Calculated properties

SnPbSi2O8 (Cmm2) by AM05 -> calculated minimum direct band gap 0.855 eV
TiSi2C3 (Imm2) by HSE06 hybrid DFT -> calculated minimum direct band gap 1.879 eV
InGa7Se6S2 (P3m1), at 0.5 GPa by r2SCAN+D3(BJ) -> calculated minimum direct band gap 1.368 eV
Cd4Zn2Se5Te (P3m1), at 0.5 GPa by evGW0@r2SCAN -> calculated minimum direct band gap 0.982 eV
magnesium metagermanate (P21/m), biaxial ε∥ = +2.4%, (001) plane by LMBJ -> calculated minimum direct band gap 5.731 eV; vs lab value: unstrained MgGeO3 (Pbca): optical gap = 5.68 eV (polycrystal, 295 K, diffuse reflectance)
ZrSSe (P21/m), biaxial ε∥ = -1.5%, (100) plane by HSE06+D3 -> calculated minimum direct band gap 1.364 eV, E(ε) − E(0) 5.388 meV atom⁻¹, ⟨σ∥⟩ (tension positive) -2.304 GPa
wurtzite CdS (P63mc) by LC-ωPBE -> calculated minimum direct band gap 7.059 eV; vs lab value: band gap = 2.42 eV (wurtzite, at Γ)
Ba2HgO2Cl2 (C2/m), with the lattice vectors of Sr2HgO2Cl2 by GW (G0W0 from PBE) -> calculated minimum direct band gap 5.619 eV